Simulation summary

hexagonal SrGa5 intermetallic [P6/mmm, no. 191] was studied in rev-vdW-DF2, where its density of states within about 0.2 eV of the Fermi level equals 0.443 states/eV per atom.
Within rev-vdW-DF2, WTeCl4 [P-1] is found to have a lowest optical phonon at the zone centre (negative if imaginary) of 31.36 cm⁻¹.
rhombohedral silver nickel telluride (AgNiTe2) [R-3m, no. 166] was studied in AM05, where its formation energy equals -0.09 eV per atom.
Within DFT (r2SCAN), monoclinic CaHfGeO5 [C2/c, no. 15] is found to have a mean electronic relative permittivity of 3.526 and a long-wavelength refractive index (mean over directions) of 1.878.
BaSrAsBr [R3m] was studied in hybrid DFT (HSE06), where its calculated band gap equals 2.21 eV.
Within hybrid DFT (HSE06), monoclinic ordered CuLuS0.5Te1.5 [C2, no. 5] (lattice parameters set to Cu2In2STe3 values) is found to have a calculated band gap of 1.87 eV.
tetragonal TiPd intermetallic [P4/nmm, no. 129] was studied in DFT (PBEsol) (remark: without LO-TO splitting), where its highest zone-center phonon equals 273 cm⁻¹.
tetragonal barium aluminum niobium oxide (Ba2AlNbO6) [P4/mmm, no. 123] was studied in MACE-MPA-0 (machine-learned potential), where its lowest optical phonon at the zone centre (negative if imaginary) equals 61.04 cm⁻¹.
tetragonal titanium tantalum niobium carbide (TiTaNbC3) [P4mm, no. 99] was studied in DFT (PBEsol), where its elastic constant C33 equals 685.2 GPa, its elastic constant C44 equals 181.0 GPa, its Poisson's ratio (Hill average) equals 0.217, its longitudinal speed of sound in a polycrystal equals 8.035 km/s, its transverse speed of sound in a polycrystal equals 4.828 km/s and its elastic Debye temperature equals 722.4 K.
Within DFT (PBEsol), cubic CsO4Br [F-43m, no. 216] is found to have a static dielectric constant of 6.0.
scheelite-type YVO4 [I41/a] was studied in PBE0, where its calculated band gap equals 5.15 eV. When YVO4 (I41/amd) is measured, the optical gap is 3.7 eV (powder, 295 K, inflection point of the photoluminescence excitation edge).
Within TPSS, rhombohedral GePb9 [R3m, no. 160] (remark: doubtful) is found to have a density of states within about 0.2 eV of the Fermi level of 0.292 states/eV per atom.
Within DFT (PBEsol), CaZnSi2N4 [I-4] is found to have an electron effective mass of 0.34 electron masses.
tetragonal CuAgZnSiSe4 [I-4, no. 82] was studied in DFT (r2SCAN), where its hole mass (harmonic mean over directions) equals 0.300 m_e, its highest zone-centre vibration of the computed cell equals 399.0 cm⁻¹ and its energy of mixing from Cu2ZnSiSe4 and Ag2ZnSiSe4 in the I-42m structure equals 10.18 meV/atom.
ScGaAlN3 [I4mm] was studied in PBEsol on HSE06 bands+SOC, where its hole mobility at 300 K (in the basal plane) equals 197.7 cm²/(V s), its hole mobility at 300 K (along c) equals 80.39 cm²/(V s), its hole mobility at 300 K (along the stress) equals 80.39 cm²/(V s) and its hole mobility at 300 K (across the stress, on average) equals 197.7 cm²/(V s).
Within DFT (PBEsol), rhombohedral potassium zinc antimonide (K4ZnSb2) [R-3m, no. 166] is found to have a formation energy of -0.40 eV per atom.
BaSrO4 [Cmmm] (+1% biaxial strain in the (100) plane) was studied in r2SCAN+D4, where its energy relative to the unstrained cell equals 1.586 meV/atom and its mean in-plane stress, positive in tension equals 1.612 GPa.
Within rigid-ion Morse (force field), rhombohedral lithium copper aluminum oxide (LiCuAl2O4) [R-3m, no. 166] (SL with (m, n) = (2, 2)) is found to have a volume of 9.9 Å³ per atom.
tetragonal GaAsS4 [I-4, no. 82] (at a pressure of 1.5 GPa) was studied in DFT (PBEsol), where its lowest optical phonon at the zone centre (negative if imaginary) equals 84.81 cm⁻¹, its mean electronic relative permittivity equals 7.226, its long-wavelength refractive index (mean over directions) equals 2.688 and its birefringence (extraordinary less ordinary index) equals 0.129.
Within hybrid DFT (HSE06), monoclinic RbKCaSnO4 [P2/m, no. 10] (under biaxial strain of -1.5% in the (001) plane) is found to have a calculated band gap of 3.91 eV.
Within TM, tetragonal ordered Zr2Si0.25Ge0.75 [P422, no. 89] is found to have a density of states within about 0.4 eV of the Fermi level of 0.557 states/eV per atom and an energy of mixing from Zr2Si and Zr2Ge in the I4/mcm structure of 1.057 meV/atom.
tetragonal PdAuIn4 intermetallic [P4/mmm, no. 123] was studied in DFT (PBEsol), where its lowest optical phonon at the zone centre (negative if imaginary) equals 66.54 cm⁻¹, its resistivity from phonons at 300 K (in the basal plane) equals 6.617 μΩ cm, its resistivity from phonons at 300 K (along c) equals 7.202 μΩ cm, its electron-phonon coupling constant λ equals 0.335 and its electrons' mean free path at 300 K equals 16.46 nm.
Within optB88-vdW, tetragonal Zr5Co intermetallic [P4/mmm, no. 123] is found to have a density of states within about 0.2 eV of the Fermi level of 1.144 states/eV per atom.
trigonal tin platinum sulfide (SnPtS4) [P-3m1, no. 164] was studied in HSE06+D3(BJ), where its calculated smallest direct gap equals 2.282 eV.